According to LDA, cubic TiNiSi [F-43m, no. 216] has a cell volume per atom of 13.6 Å^3/atom. When TiNiSi (Pnma) is measured, the volume is 13.19 Å³/atom (diffraction).

At the r2SCAN level, trigonal ordered Ge$_{0.75}$Sn$_{0.25}$ [P3m1, no. 156] shows an electronic density of states near the Fermi level (within about 0.4 eV) of 0.077 states/eV per atom.

At the PBE level, tetragonal Ti$_{2}$PdZn [P4/mmm, no. 123] shows a theoretical VBM–CBM gap of 0.00 eV.

According to PBEsol, orthorhombic ordered Zr$_{0.5}$Ti$_{0.5}$Ge [Pmma, no. 51] has a cell volume per atom of 17.2 Å^3/atom.